Compound; Space group; System; Theory; Remark; Result; experiment
Al4PAs2Sb; Pmm2; +1% biaxial strain in the (001) plane; r2SCAN; -; average volume per atom 24 Å3/atom; -
NbPt2Se6 (niobium platinum selenide); C2/m, #12; -; PBE; -; density of states within about 0.2 eV of the Fermi energy 0.610 states/eV per atom; -
SnGeSeTe; -; freestanding sheet; r2SCAN; -; calculated direct band gap 1.382 eV; -
chalcopyrite copper gallium diselenide; I-42d, #122; +0.5% biaxial strain parallel to (001); PBE; -; average volume per atom 23 Å3/atom; unstrained CuGaSe2 (I-42d): volume = 21.76 Å³/atom (293 K, diffraction)
intermetallic AgCu2Ti; F-43m, #216; -; revPBE; -; average volume per atom 15 Å3/atom; -
intermetallic PtAu; Pm-3m, #221; -; PBE; -; bulk modulus B0 186 GPa; -
ordered Si1.5Ge0.5C; I-4m2, #119; -; PET-MAD-S 1.6 (machine-learned potential); -; "Hill shear modulus 97.18 GPa; Hill-averaged Young's modulus 243.2 GPa; elastic constant C11 272.9 GPa; elastic constant C12 97.20 GPa; elastic constant C13 108.8 GPa; elastic constant C33 294.6 GPa"; -
Ru4GeSi3; R3; -; PBEsol; -; "Hill shear modulus 104.8 GPa; Hill-averaged Young's modulus 271.7 GPa; elastic constant C11 380.6 GPa; elastic constant C12 154.3 GPa; elastic constant C13 131.3 GPa"; -
rock-salt thulium nitride; -; -; PBEsol; not the ground state; average volume per atom 13 Å3/atom; volume = 13.90 Å³/atom (diffraction)
Cs4CdNi3F12 (cesium cadmium nickel fluoride); R-3m, #166; +2.4% biaxial strain parallel to (0001); PET-OMat-S+D3(BJ) (machine-learned potential); -; average volume per atom 18 Å3/atom; unstrained Cs4CdNi3F12 (R-3m): volume = 16.70 Å³/atom (diffraction)
ordered MnS0.5Te0.5; P-6m2, #187; under +2.4% shear between [11-20] and [0001]; PET-OMat-S (machine-learned potential); -; "E_strain 0.940 meV atom⁻¹; shearing stress (τ) 0.648 GPa"; -
GST124; -; freestanding sheet; revTPSS; doubtful; E_vac − E_CBM 4.5 eV; -